Computed values

DFT (PBE) gives Ta5NbC6 in #47 (+3% biaxial strain parallel to (001)) a V/N of 11.7 Å³/atom. DFT-LDA predicts that Cr2Nb2C3Si in #156 (-0.5% biaxial strain parallel to (0001)) has a V/N of 10.6 Å³/atom. r2SCAN meta-GGA predicts that Ta8Nb2C5 in C2/m (+4.5% uniaxial strain along [100]) has a calculated bandgap energy of 0.00 eV. DFT (PBEsol) predicts that FeCo9 in #187 (ε_[1-100] = +3%, uniaxial) has a magnetization M of 1.69 μ_B/atom. r2SCAN meta-GGA gives ordered Mg0.25Cd0.75S0.5Se0.5 in #156 (remark: doubtful: it includes the strain energy of another functional's geometry) a formation energy of -0.97 eV/atom. DFT-LDA predicts that Na2PtO2 in #71 ((001) in-plane biaxial strain of +2.4%, no out-of-plane cell relaxation) has a calculated bandgap energy of 1.06 eV. MACE-MPA-0 (machine-learned potential) predicts that layered LiRhO2 in #166 has a B_0 of 119 GPa. DFT (PBEsol) gives a 2D form of PbGeCTe (under an in-plane biaxial strain of -1%) a calculated bandgap energy of 0.00 eV. SevenNet-l3i5 (machine-learned potential) gives delafossite copper indium oxide in #166 a V/N of 14.2 Å³/atom. Experiment gives it a volume of 13.60 Å³/atom (diffraction). DFT (PBEsol) predicts that zinc-blende ZnSe (ε_[111] = -1%, uniaxial) has a frequency of the lowest Γ-point optical mode (negative values denote imaginary frequencies) of 210.9 1/cm. DFT (PBEsol) predicts that Fe2NO5 in #141 has a V/N of 9.9 Å³/atom. PBE+D3(BJ)-ATM predicts that NaNbO3 (sodium niobium oxide) in #161 has a polycrystalline shear wave velocity of 3.277 km s⁻¹ and a Debye temperature (elastic) of 475.9 K.